DFT results

GGA-PBEsol predicts that Cs2 F4 Zn1 (I4/mmm, No. 139) (remark: without LO-TO splitting) has a highest zone-center phonon of 378 cm⁻¹.
HSE gives Cs3ClBr2 (P-3m1) (remark: without LO-TO splitting) a highest zone-center phonon of 119 cm⁻¹.
r2SCAN+D3(BJ) predicts that Al1 S1 (Fmm2, No. 42) has a formation energy of -1.06 eV per atom.
SCAN gives ScAlSb2S6 (R3m) a calculated band gap of 1.23 eV.
GGA-PBEsol gives Al2 N4 Sc1 Y1 (C2/m, No. 12) ((010) in-plane biaxial strain of +2.4%) an energy relative to the unstrained cell of 14.99 meV/atom and a mean in-plane stress, positive in tension of 9.015 GPa.
HSE gives La1 Sb1 Sc1 Te1 (R3m, No. 160) a formation energy of -1.46 eV per atom.
HSE predicts that Al1 As3 Ga3 P1 (R3m, No. 160) (remark: without LO-TO splitting) has a highest zone-center phonon of 387 cm⁻¹.
r²SCAN gives Ga1 Mo2 Ni1 (F$\bar{4}$3m, No. 216) (remark: doubtful: a missing or small moment may come from starting with too little spin, or none) a density of states within about 0.2 eV of the Fermi level of 0.881 states/eV per atom and a mean Fermi velocity of 2.853 10⁵ m/s.
r²SCAN gives Cu3 In1 Se2 Sn1 (R$\bar{3}$m, No. 166) a formation energy of -0.09 eV per atom.
HSE gives Nb1 Ru1 Si1 (P$\bar{6}$m2, No. 187) a density of states within about 0.2 eV of the Fermi level of 0.373 states/eV per atom and a mean Fermi velocity of 7.183 10⁵ m/s.
PBEsol+DMFT predicts that Cd1 Cl6 Nb2 (C2/m, No. 12) has a largest lasting moment of a d shell in the paramagnet of 0.094 μB, a largest instantaneous moment of a d shell of 1.614 μB and a mass enhancement of the quasiparticles of 1.099.
r2SCAN+D3(BJ) gives CdI2-type HfS$_{2}$ (shear strain of +1.5% between the [1$\bar{1}$00] and [11$\bar{2}$0] directions) (remark: doubtful) a lattice thermal conductivity along the c axis at 300 K of 2.910 W/(m K).
HSE gives Ba4 Pd4 Se1 Te3 (Imm2, No. 44) a calculated band gap of 0.60 eV.
r²SCAN gives Pb1 Sb1 Ti2 Zr2 (I4mm, No. 107) (remark: without LO-TO splitting) a highest zone-center phonon of 289 cm⁻¹.
r²SCAN predicts that F6 Mo1 Na1 Tl2 (Fm$\bar{3}$m, No. 225) ((111) in-plane biaxial strain of -1%) has a largest spin moment on one atom of 1.962 μB, an energy relative to the unstrained cell of 0.681 meV/atom and a mean in-plane stress, positive in tension of -0.671 GPa.
GGA-PBEsol gives RbKAu2Se2 (Amm2) a volume of 30.6 Å³ per atom.
GGA-PBEsol predicts that MnRu4Ga3 (R-3m) (remark: not the ground state) has a lowest optical phonon at the zone centre (negative if imaginary) of 118.3 cm⁻¹.
BEEF-vdW gives SrCa3S4 (Cmmm) (remark: doubtful) an electron effective mass of 0.46 electron masses.
r²SCAN predicts that O1 S3 Si2 (C2, No. 5) ((010) in-plane biaxial strain of +1%) has a volume of 20.9 Å³ per atom.
HISS predicts that CoRhO4 (P2/m) has a largest spin moment on one atom of 1.019 μB.
HSE predicts that ilmenite-type MgGeO3 (R-3) (+1.5% biaxial strain in the (10-10) plane) has a calculated smallest direct gap of 5.892 eV, an energy relative to the unstrained cell of 4.752 meV/atom and a mean in-plane stress, positive in tension of 5.133 GPa. As measured, unstrained MgGeO3 (Pbca) has an optical gap of 5.68 eV (polycrystal, 295 K, diffuse reflectance).
PET-OMAD-S (machine-learned potential) predicts that Mo1 Rh3 Ru3 Ta1 (P$\bar{6}$m2, No. 187) has a shear modulus (Hill average) of 140.3 GPa, a Young's modulus (Hill average) of 360.9 GPa, an elastic constant C11 of 468.0 GPa, an elastic constant C12 of 190.8 GPa, an elastic constant C13 of 171.5 GPa and an elastic constant C33 of 533.0 GPa.
PET-OMAD-S (machine-learned potential) predicts that Ag2 Ca1 Te2 (P$\bar{3}$m1, No. 164) has a shear modulus (Hill average) of 12.48 GPa, a Young's modulus (Hill average) of 34.43 GPa, an elastic constant C11 of 73.82 GPa, an elastic constant C12 of 38.58 GPa, an elastic constant C13 of 34.16 GPa and an elastic constant C33 of 67.32 GPa.
r2SCAN+D3(BJ)-ATM gives Na1 Rh1 Te2 (R$\bar{3}$m, No. 166) (remark: doubtful) a static dielectric constant of 19.2.
GGA-PBEsol gives In1 Sb1 Se3 (P2$_{1}$/m, No. 11) (remark: without LO-TO splitting) a highest zone-center phonon of 198 cm⁻¹.
PET-OMAD-S (machine-learned potential) gives Cu1 Ga1 Se4 Si1 (I$\bar{4}$, No. 82) a formation energy of -0.44 eV per atom.
GGA-PBEsol gives Ag1 B1 Ge1 O4 (I$\bar{4}$, No. 82) a calculated band gap of 1.54 eV.
optB88-vdW gives Ti2TaSb (P4/mmm) a volume of 18.4 Å³ per atom.
PET-OMat-S (machine-learned potential) predicts that Cu2 Ge1 S3 (Cmc2$_{1}$, No. 36) (remark: without LO-TO splitting) has a highest zone-center phonon of 381 cm⁻¹.
HSE12s predicts that Al1 Ru5 (P$\bar{6}$2m, No. 189) (at the lattice parameters of Cu$_{5}$Al) has a density of states within about 0.2 eV of the Fermi level of 0.838 states/eV per atom.
HSE gives Al2 N1 P1 (Pmc2$_{1}$, No. 26) (ε = -4.5% along [010], all other strain components zero) a calculated band gap of 1.67 eV.
r²SCAN gives Br6 In2 Rb1 Y1 (R3, No. 146) (at the lattice parameters of RbYIn$_{2}$Cl$_{6}$) a calculated smallest direct gap of 3.179 eV.